| Compound | Symmetry | experiment | Theory | Volume [Å³/atom] |
|---|---|---|---|---|
| orthorhombic SrSn2GeSe4 | No. 65 | - | r²SCAN+rVV10 | 26.7 |
| monoclinic RbTlC4O4 | No. 12 | - | r²SCAN | 17.6 |
| defect chalcopyrite CdGa2Te4 | - | volume 31.32 Å³/atom (diffraction) | r²SCAN+rVV10 | 31.9 |
| orthorhombic ThPd | No. 62 | volume 24.25 Å³/atom (diffraction) | r²SCAN | 24.4 |
| Ba2GeS | Pnma | - | r²SCAN+rVV10 | 32.4 |
| monoclinic Ga3Al2SbAs4 | No. 8 | - | r²SCAN | 23.9 |
| hexagonal NaMgGa4 | No. 187 | - | r²SCAN | 19.0 |
| tetragonal Rb3Tl2Cl5 | No. 123 | - | r²SCAN+rVV10 | 28.5 |